{"formula": "WMoS2Se2", "sg": "P3m1, no. 156", "case": "(0001)-plane biaxial strain: +3%", "xc": "PBE+D3(BJ)", "lattice parameter a [Å]": 3.310, "c-axis length [Å]": 12.28, "density ρ [g/cm^3]": 7.155, "⟨dNN⟩ [Å]": 2.469, "minimum distance from Se to its nearest neighbors [Å]": 2.544, "first-shell Se bond distance (max.) [Å]": 2.550}
{"formula": "PbBr2 (plumbous bromide)", "sg": "Cmce, no. 64", "case": "(001)-plane biaxial strain: -0.5%", "xc": "rev-vdW-DF2", "lattice parameter a [Å]": 4.438, "lattice parameter b [Å]": 7.484, "c-axis length [Å]": 13.01, "density ρ [g/cm^3]": 5.643, "⟨dNN⟩ [Å]": 3.048, "minimum distance from Br to its nearest neighbors [Å]": 3.048, "experiment": "unstrained PbBr2 (Pnma): density 6.66 g/cm³ (given as specific gravity)"}
{"formula": "Sr2RuNbO6", "sg": "I4/m, no. 87", "xc": "PBEsol", "lattice parameter a [Å]": 5.576, "c-axis length [Å]": 7.949, "density ρ [g/cm^3]": 6.252, "⟨dNN⟩ [Å]": 2.111}
{"formula": "BaSrTi2O6 (BST 50/50)", "sg": "Fm-3m, no. 225", "xc": "PBE", "lattice parameter a [Å]": 7.969, "density ρ [g/cm^3]": 5.468, "⟨dNN⟩ [Å]": 2.157, "minimum distance from Sr to its nearest neighbors [Å]": 2.818, "first-shell Sr bond distance (max.) [Å]": 2.818}
{"formula": "AgInSeTe", "sg": "I212121", "case": "-0.8% biaxial strain in the (001) plane", "xc": "PBE", "lattice parameter a [Å]": 6.300, "lattice parameter b [Å]": 6.377, "c-axis length [Å]": 12.65, "density ρ [g/cm^3]": 5.609, "⟨dNN⟩ [Å]": 2.706, "minimum distance from Te to its nearest neighbors [Å]": 2.791}
{"formula": "W3MoSe6Te2", "sg": "P-6m2, no. 187", "xc": "rev-vdW-DF2", "lattice parameter a [Å]": 3.360, "c-axis length [Å]": 26.65, "density ρ [g/cm^3]": 8.774, "⟨dNN⟩ [Å]": 2.580}
{"formula": "SrLuNi2O5", "sg": "Pmma", "xc": "PBE+U", "lattice parameter a [Å]": 7.605, "lattice parameter b [Å]": 3.807, "c-axis length [Å]": 7.550}
{"formula": "Fe5Sn2As", "sg": "Pbam, no. 55", "xc": "PBE", "lattice parameter a [Å]": 5.293, "lattice parameter b [Å]": 10.26, "c-axis length [Å]": 4.245}
{"formula": "CuAu-type GaInAs2", "case": "under 1.5 GPa", "xc": "r2SCAN", "lattice parameter a [Å]": 4.122, "c-axis length [Å]": 5.878, "density ρ [g/cm^3]": 5.561, "⟨dNN⟩ [Å]": 2.498, "⟨dNN⟩ (As site, 4-fold coordination) [Å]": 2.533}
{"formula": "Pb3Si3C4Ge2", "sg": "P3m1, no. 156", "case": "under 20 GPa", "xc": "PBE", "lattice parameter a [Å]": 3.222, "c-axis length [Å]": 20.16, "density ρ [g/cm^3]": 8.238, "⟨dNN⟩ [Å]": 2.080, "average distance from the Pb site to its first coordination shell [Å]": 2.696}
{"formula": "InAlAsBi", "sg": "Pmm2, no. 25", "xc": "PBEsol", "lattice parameter a [Å]": 4.342, "lattice parameter b [Å]": 4.413, "c-axis length [Å]": 6.223, "density ρ [g/cm^3]": 5.929, "⟨dNN⟩ [Å]": 2.611, "minimum distance from Bi to its nearest neighbors [Å]": 2.714}
{"formula": "Ba3CdP2O", "sg": "P4/mmm, no. 123", "xc": "PBE", "lattice parameter a [Å]": 4.600, "c-axis length [Å]": 10.85, "density ρ [g/cm^3]": 4.356, "⟨dNN⟩ [Å]": 2.576}
{"formula": "In4P2AsSb", "sg": "Pm, no. 6", "case": "-0.75% [001] uniaxial strain", "xc": "r2SCAN", "lattice parameter a [Å]": 7.492, "lattice parameter b [Å]": 4.335, "c-axis length [Å]": 7.457, "density ρ [g/cm^3]": 5.208, "⟨dNN⟩ [Å]": 2.601, "minimum distance from As to its nearest neighbors [Å]": 2.616}
{"formula": "Co2Ag2Al3", "sg": "Cm, no. 8", "case": "-1% [001] uniaxial strain", "xc": "PBE", "lattice parameter a [Å]": 11.49, "lattice parameter b [Å]": 2.855, "c-axis length [Å]": 6.742, "density ρ [g/cm^3]": 6.707, "⟨dNN⟩ [Å]": 2.481, "minimum distance from Ag to its nearest neighbors [Å]": 2.614}
{"formula": "Mg2AsBr", "sg": "R3m, no. 160", "case": "under 6 GPa", "xc": "PBE", "lattice parameter a [Å]": 4.285, "c-axis length [Å]": 18.74, "density ρ [g/cm^3]": 3.401, "⟨dNN⟩ [Å]": 2.502, "minimum distance from Mg to its nearest neighbors [Å]": 2.434, "first-shell Mg bond distance (max.) [Å]": 2.474}
{"formula": "K2SrH2Br2", "sg": "P4/mmm, no. 123", "case": "under 8 GPa", "xc": "r2SCAN+D3(BJ)", "lattice parameter a [Å]": 4.298, "c-axis length [Å]": 8.896, "density ρ [g/cm^3]": 3.311, "⟨dNN⟩ [Å]": 2.613, "minimum distance from Sr to its nearest neighbors [Å]": 2.149, "first-shell Sr bond distance (max.) [Å]": 2.149}
{"formula": "gamma-tritin tetranitride", "xc": "r2SCAN", "lattice parameter a [Å]": 9.046, "density ρ [g/cm^3]": 7.396, "⟨dNN⟩ [Å]": 2.123, "minimum distance from N to its nearest neighbors [Å]": 2.099, "first-shell N bond distance (max.) [Å]": 2.184, "experiment": "a = 9.037 Å (powder, neutron diffraction), density 7.42 g/cm³ (γ, spinel)"}
{"formula": "Na2CoTi3O8", "sg": "R3, no. 146", "xc": "PBE+U", "lattice parameter a [Å]": 6.050, "c-axis length [Å]": 16.82}
{"formula": "TiRh2CuAl8", "sg": "Cmmm", "case": "+1.5% uniaxial strain along [001]", "xc": "PBE", "lattice parameter a [Å]": 5.440, "lattice parameter b [Å]": 8.879, "c-axis length [Å]": 8.948, "density ρ [g/cm^3]": 4.096, "⟨dNN⟩ [Å]": 2.601, "minimum distance from Rh to its nearest neighbors [Å]": 2.599}
{"formula": "CoNi2B3", "sg": "C2/m", "case": "at 6 GPa", "xc": "r2SCAN", "lattice parameter a [Å]": 7.205, "lattice parameter b [Å]": 2.878, "c-axis length [Å]": 8.854, "density ρ [g/cm^3]": 7.552, "⟨dNN⟩ [Å]": 1.916, "minimum distance from B to its nearest neighbors [Å]": 1.768}
{"formula": "MnTeO3F", "sg": "P21/c", "xc": "PBE+U", "lattice parameter a [Å]": 5.118, "lattice parameter b [Å]": 5.388, "c-axis length [Å]": 12.63, "conventional unit cell angle β [deg]": 105.9}
{"formula": "Ge3Si3N8", "sg": "P3, no. 143", "xc": "PBEsol", "lattice parameter a [Å]": 8.019, "c-axis length [Å]": 5.822, "density ρ [g/cm^3]": 4.243, "⟨dNN⟩ [Å]": 1.768, "minimum distance from Si to its nearest neighbors [Å]": 1.728, "first-shell Si bond distance (max.) [Å]": 1.763}
{"formula": "β-quartz germanium(IV) oxide", "sg": "P6222, no. 180", "case": "under 8 GPa", "xc": "PBEsol", "remark": "doubtful", "lattice parameter a [Å]": 5.115, "c-axis length [Å]": 5.973, "⟨dNN⟩ [Å]": 1.715, "minimum distance from O to its nearest neighbors [Å]": 1.715, "first-shell O bond distance (max.) [Å]": 1.715}
{"formula": "W2GeSi3", "sg": "Amm2, no. 38", "case": "(001)-plane biaxial strain: -2.25%", "xc": "PBEsol", "lattice parameter a [Å]": 4.466, "lattice parameter b [Å]": 4.467, "c-axis length [Å]": 7.990, "density ρ [g/cm^3]": 10.93, "⟨dNN⟩ [Å]": 2.581, "minimum distance from Si to its nearest neighbors [Å]": 2.568}